First-principles data

Within a learned potential, on a structure that the potential relaxed and DFT didn't, Li3SiBO5 [P21] is found to have a volume by a learned potential, on a structure that it relaxed and DFT didn't of 8.42 Å³ per atom, a formation energy by a learned potential, on a structure that it relaxed and DFT didn't of -2.768 eV per atom and an energy above rivals by a learned potential, on a structure that it relaxed and DFT didn't of 41 meV per atom.

Within a learned potential, on a structure that the potential relaxed and DFT didn't, SeI2O6 [C2/c] is found to have a volume by a learned potential, on a structure that it relaxed and DFT didn't of 16.48 Å³ per atom, a formation energy by a learned potential, on a structure that it relaxed and DFT didn't of -0.388 eV per atom and an energy above rivals by a learned potential, on a structure that it relaxed and DFT didn't of 38 meV per atom.

Within a learned potential, on a structure that the potential relaxed and DFT didn't, CrBeCs2Cl6 [P21/m] is found to have a volume by a learned potential, on a structure that it relaxed and DFT didn't of 28.96 Å³ per atom, a formation energy by a learned potential, on a structure that it relaxed and DFT didn't of -1.916 eV per atom and an energy above rivals by a learned potential, on a structure that it relaxed and DFT didn't of 11 meV per atom.

RuMgGe2 [Cmcm] was studied in a learned potential, on a structure that the potential relaxed and DFT didn't, where its volume by a learned potential, on a structure that it relaxed and DFT didn't equals 15.68 Å³ per atom, its formation energy by a learned potential, on a structure that it relaxed and DFT didn't equals -0.303 eV per atom and its energy above rivals by a learned potential, on a structure that it relaxed and DFT didn't equals 65 meV per atom.

Zr2BaF10 [P-1] was studied in a learned potential, on a structure that the potential relaxed and DFT didn't, where its volume by a learned potential, on a structure that it relaxed and DFT didn't equals 20.90 Å³ per atom, its formation energy by a learned potential, on a structure that it relaxed and DFT didn't equals -4.010 eV per atom and its energy above rivals by a learned potential, on a structure that it relaxed and DFT didn't equals 64 meV per atom. As measured, Zr2BaF10 (C2/c) has a volume of 14.96 Å³/atom (diffraction).

Li7PO2 [P6/mmm] was studied in a learned potential, on a structure that the potential relaxed and DFT didn't, where its volume by a learned potential, on a structure that it relaxed and DFT didn't equals 11.21 Å³ per atom, its formation energy by a learned potential, on a structure that it relaxed and DFT didn't equals -1.489 eV per atom and its energy above rivals by a learned potential, on a structure that it relaxed and DFT didn't equals 89 meV per atom.

Within a learned potential, on a structure that the potential relaxed and DFT didn't, VFe4O8 [C2/m] is found to have a volume by a learned potential, on a structure that it relaxed and DFT didn't of 10.79 Å³ per atom, a formation energy by a learned potential, on a structure that it relaxed and DFT didn't of -1.813 eV per atom and an energy above rivals by a learned potential, on a structure that it relaxed and DFT didn't of 108 meV per atom.

Within a learned potential, on a structure that the potential relaxed and DFT didn't, Ag2TlC3N3 [P1] is found to have a volume by a learned potential, on a structure that it relaxed and DFT didn't of 18.74 Å³ per atom, a formation energy by a learned potential, on a structure that it relaxed and DFT didn't of 0.439 eV per atom and an energy above rivals by a learned potential, on a structure that it relaxed and DFT didn't of 454 meV per atom.

KMoF4 [C2] was studied in a learned potential, on a structure that the potential relaxed and DFT didn't, where its volume by a learned potential, on a structure that it relaxed and DFT didn't equals 16.61 Å³ per atom, its formation energy by a learned potential, on a structure that it relaxed and DFT didn't equals -2.600 eV per atom and its energy above rivals by a learned potential, on a structure that it relaxed and DFT didn't equals 67 meV per atom.

Within a learned potential, on a structure that the potential relaxed and DFT didn't, MgNb2N4 [Fd-3m] is found to have a volume by a learned potential, on a structure that it relaxed and DFT didn't of 12.02 Å³ per atom, a formation energy by a learned potential, on a structure that it relaxed and DFT didn't of -0.944 eV per atom and an energy above rivals by a learned potential, on a structure that it relaxed and DFT didn't of 102 meV per atom.

Within a learned potential, on a structure that the potential relaxed and DFT didn't, GaCoLi2Ge [R3m] is found to have a volume by a learned potential, on a structure that it relaxed and DFT didn't of 13.19 Å³ per atom, a formation energy by a learned potential, on a structure that it relaxed and DFT didn't of -0.057 eV per atom and an energy above rivals by a learned potential, on a structure that it relaxed and DFT didn't of 294 meV per atom.

Within a learned potential, on a structure that the potential relaxed and DFT didn't, LiBiSe2 [Pnnm] is found to have a volume by a learned potential, on a structure that it relaxed and DFT didn't of 24.09 Å³ per atom, a formation energy by a learned potential, on a structure that it relaxed and DFT didn't of -0.696 eV per atom and an energy above rivals by a learned potential, on a structure that it relaxed and DFT didn't of 52 meV per atom.